DFT results

Within rev-vdW-DF2, 3R-ZrCl2 (R3m) is found to have a ΔH$_{f}$ of -1.9 eV per atom. Experiment gives ZrCl2 (phase not stated) a formation enthalpy of -502 kJ/mol (298.15 K).

Within optB88-vdW, Cs2CO3 (P21/c) is found to have a ΔH$_{f}$ of -1.9 eV per atom. When Cs2CO3 (P21/c) is measured, the formation enthalpy is -1119 kJ/mol, or -1.933 eV/atom (298 K).

AlB2-type vanadium diboride was studied in MACE-MPA-0 (a learned potential that was trained on PBE), at its own relaxed structure and not DFT's, where its ΔH$_{f}$ equals -0.7 eV per atom. In the lab, it shows a formation enthalpy of -212.1 kJ/mol (298 K, solute-solvent drop calorimetry).

Nb$_{3}$Se$_{5}$Cl$_{7}$ (P2$_{1}$/m, #11) was studied in SCAN, where its ΔH$_{f}$ equals -1.2 eV per atom.

chromium aluminum carbide MAX phase was studied in LDA, where its ΔH$_{f}$ equals -0.2 eV per atom.

IrO2 (P42/mnm) was studied in HSEsol, where its ΔH$_{f}$ equals -0.9 eV per atom. As measured, it has a formation enthalpy of -249.4 kJ/mol (tetragonal, 298 K).

Within PBE+D3, columbite nickel niobate (remark: D3 may have made this false) is found to have a ΔH$_{f}$ of -2.2 eV per atom.

pseudo-hollandite TlCr$_{5}$Se$_{8}$ was studied in r2SCAN, corrected for spin-orbit coupling, where its ΔH$_{f}$ equals -0.8 eV per atom.

rock-salt CoO (Fm-3m) was studied in r2SCAN0, where its ΔH$_{f}$ equals -1.8 eV per atom. When CoO (Fm-3m) is measured, the formation enthalpy is -239.3 kJ/mol (cubic, 298 K).

A15 V$_{3}$Ge (Pm-3n, #223) was studied in BEEF-vdW, with its ensemble's spread, where its ΔH$_{f}$ equals -0.3 eV per atom. As measured, it has a formation enthalpy of -141.2 kJ/mol (cubic, 298 K).

Within revPBE+D3, CsB3O5 (P212121) is found to have a ΔH$_{f}$ of -2.4 eV per atom.

tetragonal BaTiO3 (P4mm) was studied in vdW-DF3-opt2, where its ΔH$_{f}$ equals -3.4 eV per atom. Measurements on it find a formation enthalpy of -3.424 eV/atom.

Within optB86b-vdW, antifluorite beryllium carbide is found to have a ΔH$_{f}$ of -0.3 eV per atom. Experiment gives it a formation enthalpy of -117.2 kJ/mol, or -0.4049 eV/atom (298 K).

Os$_{2}$Si$_{3}$ (osmium sesquisilicide) (Pbcn, #60) was studied in r2SCANh, where its ΔH$_{f}$ equals -0.5 eV per atom. As measured, Os2Si3 (Pbcn) has a formation enthalpy of -49.5 kcal/mol (298 K).

Cu3Au-type PdAu$_{3}$ was studied in HSE06, where its ΔH$_{f}$ equals -0.1 eV per atom. Experimentally, PdAu3 (alloy, Fm-3m) has a formation enthalpy of -32 kJ/mol (298 K, direct reaction calorimetry).

Within AM05, PdGa (P213) is found to have a ΔH$_{f}$ of -0.7 eV per atom. When PdGa (P213) is measured, the formation enthalpy is -0.7421 eV/atom (powder, direct synthesis calorimetry).

Within HSE06, NaCl-type strontium telluride is found to have a ΔH$_{f}$ of -2.0 eV per atom.

Within rVV10, CaC$_{2}$ (calcium carbide) (I4/mmm, #139) is found to have a ΔH$_{f}$ of -0.1 eV per atom. Experiment gives it a formation enthalpy of -14.1 kcal/mol (tetragonal).

Within r2SCAN-L, BaCuSF (barium copper sulfur fluoride) (P4/nmm, #129) is found to have a ΔH$_{f}$ of -2.2 eV per atom.

L12 TiRh$_{3}$ was studied in AM05, where its ΔH$_{f}$ equals -0.6 eV per atom.

Within HSE06, Ca$_{2}$Ge (dicalcium germanide) (Pnma, #62) is found to have a ΔH$_{f}$ of -0.6 eV per atom.

orthoferrite YFeO$_{3}$ was studied in HSE06+D3, where its ΔH$_{f}$ equals -2.8 eV per atom.

Within optB86b-vdW, galena (lead sulfide) (Fm-3m, #225) is found to have a ΔH$_{f}$ of -0.6 eV per atom. When it is measured, the formation enthalpy is -0.509 eV/atom (rocksalt, 300 K).

Within r2SCAN+rVV10, corrected for spin-orbit coupling, LaSbS$_{2}$Br$_{2}$ (P2$_{1}$/c, #14) is found to have a ΔH$_{f}$ of -1.5 eV per atom.

Within RPBE, skutterudite cobalt triarsenide is found to have a ΔH$_{f}$ of -0.2 eV per atom.

Within vdW-DF-cx, Ba$_{4}$B$_{11}$O$_{20}$F (Cmc2$_{1}$, #36) is found to have a ΔH$_{f}$ of -2.8 eV per atom.

Within PBEsol, Bi2Ga4O9 (Pbam) is found to have a ΔH$_{f}$ of -1.7 eV per atom.

Within RPA, ferruccite (NaBF4) (Cmcm) (on the r2SCAN structure) is found to have a ΔH$_{f}$ of -3.1 eV per atom. Experimentally, NaBF4 (Cmcm) has a formation enthalpy of -1844.7 kJ/mol (298 K).

tetragonal iron telluride was studied in r2SCAN, where its ΔH$_{f}$ equals -0.1 eV per atom.

Within RPBE, IrSe$_{2}$ (iridium diselenide) (Pnma, #62) is found to have a ΔH$_{f}$ of -0.2 eV per atom.

Within r2SCAN0, Ba$_{3}$ThSe$_{7}$ (Imm2, #44) is found to have a ΔH$_{f}$ of -2.0 eV per atom.

NaGe$_{3}$P$_{3}$ (Pmc2$_{1}$, #26) was studied in HSE06+D3, where its ΔH$_{f}$ equals -0.2 eV per atom.